Computed values

hybrid DFT (HSE06) predicts that tetragonal Li2RbCsSe2 (space group P4mm) has a computed smallest direct gap of 3.293 eV.
hybrid DFT (HSE06) predicts that monoclinic YHOSe (space group P2_1/m) has a computed smallest direct gap of 3.777 eV.
PBE0+SOC gives trigonal Cd3ZnSTe3 (space group P3m1) a computed smallest direct gap of 1.225 eV.
hybrid DFT (HSE06) gives rhombohedral Zn2Pb3Se5 (space group R3m) (fixed Pb3Zn2S5 cell) a computed smallest direct gap of 1.042 eV.
WC predicts that monoclinic TaBiO4 (space group Cm) has a computed smallest direct gap of 3.399 eV. As measured, TaBiO4 (P-1) has a band gap of 3.06 eV (powder, UV-vis diffuse reflectance).
r2SCAN+D4 gives cubic K3SeO4H (space group P-43m) a computed smallest direct gap of 3.909 eV.
DFT (LDA) gives monoclinic AuAgSr2O4 (space group C2/m) (+1% (100) biaxial strain) a computed smallest direct gap of 0.797 eV.
revPBE0 predicts that tetragonal Mg3BN3 (space group P4/mmm) (+3% (001) biaxial strain) has a computed smallest direct gap of 1.957 eV.
vdW-DF-C09 gives rhombohedral Zn4HgTe5 (space group R3m) (uniaxial [1-100] strain of +1.5%) a computed smallest direct gap of 0.586 eV.
DD-RSH-CAM predicts that tetragonal ThHfCl8 (space group I-4m2) (+1.5% (110) biaxial strain) has a computed smallest direct gap of 5.923 eV.
vdW-DF-C09 gives orthorhombic Y2Ga2BN5 (space group Imm2) a computed smallest direct gap of 0.825 eV.
hybrid DFT (HSE06) gives tetragonal PbLi2GeS4 (space group I-42m) a computed smallest direct gap of 3.130 eV.
evGW0@r2SCAN predicts that Ag4S3O3 (space group P1) (+1% biaxial strain in the (100) plane) (remark: doubtful) has a computed smallest direct gap of 0.576 eV.
LMBJ predicts that tetragonal HfCu2MgTe4 (space group I-42m) (-3% (001) biaxial strain) has a computed smallest direct gap of 1.066 eV.
HSE03+SOC predicts that tetragonal Lu2GeMoO8 (space group I-4) (fixed La2GeMoO8 cell) has a computed smallest direct gap of 3.441 eV.
hybrid DFT (HSE06) predicts that chalcopyrite InCuTe2 has a computed smallest direct gap of 0.967 eV. Experimentally, it has a band gap of 0.95 eV (chalcopyrite, 298 K).
HISS predicts that Sr6Cu2AuBi3 (space group Immm) has a computed smallest direct gap of 0.391 eV.
HSE06+D3(BJ) predicts that AsS2 (space group C2/m) has a computed smallest direct gap of 1.931 eV.
r2SCANh predicts that zincblende ZnS (space group F-43m) has a computed smallest direct gap of 3.384 eV. Experimentally, it has a band gap of 3.8 eV (sphalerite, p-type).
HSE06+D3(BJ) predicts that AgHSe (space group Aem2) (+1% biaxial strain in the (100) plane) (remark: doubtful: it relaxed to a cell whose proportions differ from the given one's by over 8%) has a computed smallest direct gap of 2.563 eV, an energy relative to the unstrained cell of 0.202 meV/atom and a mean in-plane stress, positive in tension of 0.160 GPa.
AK13 gives rhombohedral Sn2Pb2S3Se (space group R-3m) a computed smallest direct gap of 0.925 eV.
DD-r2SCANH predicts that LuInN2 (space group I41/amd) has a computed smallest direct gap of 2.232 eV.
DFT (r2SCAN) predicts that monoclinic ZrO2 (uniaxial [010] strain of -3.6%) has a computed smallest direct gap of 4.515 eV. Experiment gives unstrained ZrO2 (monoclinic, P21/c) a smallest direct gap of 5.3 eV (electron energy loss spectroscopy).
M06-SX predicts that ilmenite NbLiO3 (-1% (11-20) biaxial strain) has a computed smallest direct gap of 6.189 eV. When unstrained NbLiO3 (R3c) is measured, the smallest direct gap is 4.3 eV (single crystal, 298 K, direct transition).